Calculated properties

* BaS₂ (space group I4/mmm): DFT-r2SCAN (remark: without LO-TO splitting) highest phonon wavenumber at q = 0 (without LO–TO splitting) 503 cm^-1; vs lab value: BaS2 (C2/c): highest zone-centre phonon 474 cm⁻¹ (nanostructure, Raman)
* Y5InN6 (space group C2/m), on the lattice of Sc5InN6: WC calculated E_g^dir 0.746 eV
* 1T-CrSe₂, uniaxial [11-20] strain of +3%, laterally clamped: DFT (LDA) density of states N(E) averaged over approximately E_F ± 0.2 eV 0.653 states/eV per atom, average Fermi velocity 3.441 10⁵ m/s, degree of spin polarisation around E_F 66.55 %, max. atomic spin moment m_s 2.725 μB
* HgZn3S3Te (space group Cm), +0.75% uniaxial strain along [001]: DFT-PBEsol longest S bond length in the first coordination shell 2.536 angstrom, mean transverse normal strain -0.217 %
* GeBr₂, atomically thin sheet: HSE06@PBE CBM depth below vacuum 3.74 eV
* Na3Cl2I (space group P-3m1), +2.4% biaxial strain in the (0001) plane, other dimensions held: GW (G₀W₀@LDA) calculated band gap 5.07 eV
* ZrCuInBi (space group P4/nmm), -2% (001) biaxial strain: DFT-PBE cell parameter a 4.089 angstrom, cell parameter along the c axis 10.02 angstrom, theoretical density 9.483 g cm⁻³, average distance from each atom to its closest neighbor 2.857 angstrom, min. Bi–1NN distance 2.781 angstrom, longest Bi bond length in the first coordination shell 2.975 angstrom
* CoFe (space group R-3m): DFT-PBEsol (remark: doubtful) density of states N(E) averaged over approximately E_F ± 0.2 eV 1.271 states/eV per atom, degree of spin polarisation around E_F -33.27 %
* CdSnO₂ (space group P4mm): DFT (LDA) volume 16.2 Å3/atom
* ordered PbHf₀.₅Ti₀.₅O₃ (space group P4mm): rev-vdW-DF2 (remark: doubtful: it includes the strain energy of another functional's geometry) energy relative to the Pmm2 phase -6.13 meV/atom
* Sn4PbGeS6 (space group C2/m): DFT-r2SCAN theoretical density 5.313 g cm⁻³, average distance from each atom to its closest neighbor 2.683 angstrom, cell parameter a 21.10 angstrom, unit-cell edge length b 4.073 angstrom, cell parameter along the c axis 7.333 angstrom, cell angle beta (conventional cell) 110.0 °
* BiCl₃, atomically thin sheet, cell parameters taken from YCl₃: DFT (LDA) hole effective mass m_h* harmonically averaged over directions 2.105 m₀
* AgPbAs (space group P42/mmc): DFT-r2SCAN density of states N(E) averaged over approximately E_F ± 0.2 eV 0.226 states/eV per atom
* SnSiO4 (space group P21), +4.5% uniaxial strain along [010], other dimensions held: DFT-PBE calculated band gap 2.57 eV
* BaCrSb₂ (space group I4/mmm), uniaxial strain ∥ [001]: +0.8%: DFT-PBEsol density of states N(E) averaged over approximately E_F ± 0.2 eV 0.726 states/eV per atom, max. atomic spin moment m_s 3.094 μB, elastic strain energy 0.170 meV/atom, uniaxial stress (tension positive) 0.330 GPa
* ZrSi₃O₈ (space group Cmmm): DFT-PBEsol (remark: doubtful; without LO-TO splitting) highest phonon wavenumber at q = 0 (without LO–TO splitting) 897 cm^-1